DFT results

When Al2BiAs (P-4m2) is calculated with r²SCAN, the calculated energy band gap is 0.6 eV. We ran GGA-PBEsol on tetragonal ThPt2Si2 (I4/mmm) and found that its calculated energy band gap is 0.0 eV. When orthorhombic ordered Hf0.75Zr0.25O2 (Amm2) (under biaxial strain of -0.8% in the (001) plane) is calculated with HSE06@PBE, the calculated energy band gap is 6.4 eV. When monoclinic Sc5AlN6 (C2/m) (+2.25% strain applied along the [100] axis) is calculated with DFT-LDA (remark: doubtful: the gap is so narrow that the bands may be crossed or inverted), the calculated energy band gap is 0.0 eV. We ran HSE06@PBE on Mo2Se3Te (P3m1) (+0.75% biaxial strain in the (0001) plane) and found that its calculated energy band gap is 1.0 eV. Experiment gives Mo2Se3Te (alloy, P63/mmc) an optical gap of 1.42 eV (1 layer, photoluminescence peak). We ran HSE06@PBE on Cd3ZnSe4 (P21) (+1.5% uniaxial strain along [001]) and found that its calculated energy band gap is 1.5 eV. When PbCaTi2O6 (P4/mmm) is calculated with LAK, the calculated energy band gap is 2.5 eV. We ran r²SCAN on monoclinic Ti5NbN6 (C2/m) and found that its calculated energy band gap is 0.0 eV. We ran PBE+D3(BJ) on orthorhombic AlBNAs (Pmm2) (constrained to the AlBNP lattice) and found that its calculated energy band gap is 0.0 eV. When rhombohedral CaAl2ZrO6 (R32) (4.5 GPa) is calculated with GW (G0W0 from PBE), the calculated energy band gap is 5.6 eV. We ran HSE on trigonal SnPt2S6 (P-3m1) (+2% (0001) biaxial strain, out-of-plane dimension fixed) and found that its calculated energy band gap is 0.8 eV. When MgPd3 (Cmmm) (-3.6% uniaxial strain along [001]) is calculated with GGA-PBE, the calculated energy band gap is 0.0 eV. We ran AM05 on MnCoNi2 (Pmmm) and found that its calculated energy band gap is 0.0 eV. We ran GGA-PBEsol on Sr2MgOsO6 (Fm-3m) (+4.5% shear strain between [110] and [001]) and found that its calculated energy band gap is 0.0 eV. When a 2D form of SnPbBi4Te8 is calculated with PBEsol+D3(BJ) (remark: doubtful: the gap is so narrow that the bands may be crossed or inverted), the calculated energy band gap is 0.0 eV. When Ba3Sn2Te7 (I4/mmm) (at 0.5 GPa) is calculated with r²SCAN, the calculated energy band gap is 0.0 eV.